Simulation summary

Sc2TiPt3 in P4/mmm was studied in revTPSS, where its E_form equals -1.02 eV atom⁻¹.
holmium orthoferrite (HoFeO3) was studied in r2SCAN, where its E_form equals -2.85 eV atom⁻¹. Experimentally, HoFeO3 (Pnma) has a formation enthalpy of -1364 kJ/mol (298.15 K, solid-state electrochemical cells and DSC).
Ir3Te8 in R-3 was studied in r²SCAN+rVV10, where its E_form equals -0.30 eV atom⁻¹.
As2Te2Se in R-3m was studied in r²SCAN+D4, where its E_form equals -0.04 eV atom⁻¹.
GaPd in P213 was studied in r2SCAN, where its E_form equals -0.66 eV atom⁻¹. In the lab, GaPd (P213) shows a formation enthalpy of -143.2 kJ/mol (powder, direct synthesis calorimetry).
Al2BiS4 in P4/nnc was studied in r2SCAN, where its E_form equals -1.03 eV atom⁻¹.
Within r2SCAN, Ni12CrSi3 in P4/mmm is found to have an E_form of -0.31 eV atom⁻¹.
YAsTe in Pnma was studied in r2SCAN, where its E_form equals -1.36 eV atom⁻¹.
W2CaO6 in Pnma was studied in HSE06, where its E_form equals -2.31 eV atom⁻¹.
Within r²SCAN+rVV10, Au2RbAsS4 in I222 is found to have an E_form of -0.40 eV atom⁻¹.
Within r2SCAN, In3CuZr5 in P-62m (spin-unpolarized) is found to have an E_form of -0.33 eV atom⁻¹.
Pd5Te7 in C2/m was studied in r2SCAN, where its E_form equals -0.25 eV atom⁻¹.
OsFeSi2 in P21 was studied in r2SCAN, where its E_form equals -0.32 eV atom⁻¹.
InBiTe in Pbam was studied in r²SCAN+rVV10, where its E_form equals -0.31 eV atom⁻¹.
Within r²SCAN+rVV10, In2MgGeN4 in Pmn21 is found to have an E_form of -0.46 eV atom⁻¹.
CaB2C2 in I4/mcm was studied in r²SCAN+rVV10, where its E_form equals -0.44 eV atom⁻¹.